Simulation summary

PBE run on AgCuZrS3 [Cmcm], on the lattice of KCuZrS3 finished: calculated band gap = 0.22 eV
r2SCAN run on K2PtCl4 [P4/mmm] finished: calculated band gap = 2.17 eV
PBEsol run on BaAl2HfO6 [Imm2] finished: calculated band gap = 3.89 eV
HSE06 run on ordered BaZr0.5Ti0.5O3 [Pmm2], on the lattice of Pb2ZrTiO6 finished: calculated band gap = 3.73 eV [experimental value: unstrained BaZr0.5Ti0.5O3 (alloy, Pm-3m): band gap = 3.3 eV (diffuse reflectance)]
HSE06 run on LaBiFe2O6 [R3], +1.6% biaxial strain in the (0001) plane finished: calculated band gap = 2.49 eV [experimental value: unstrained LaBiFe2O6 (orthorhombic perovskite, Pnma): band gap = 2.17 eV (ceramic, UV-Vis-NIR diffuse reflectance)]
GW (G₀W₀@PBE) run on NaCl-type SrSe finished: calculated band gap = 3.57 eV [experimental value: band gap = 3.81 eV (NaCl type, single crystal, 2 K, indirect, X conduction band to Γ valence band)]
LDA run on KAlO2 [Fd-3m] finished: calculated band gap = 2.77 eV
GW (G₀W₀@PBE) run on ordered In0.5Ga0.5S [R3m] finished: calculated band gap = 1.87 eV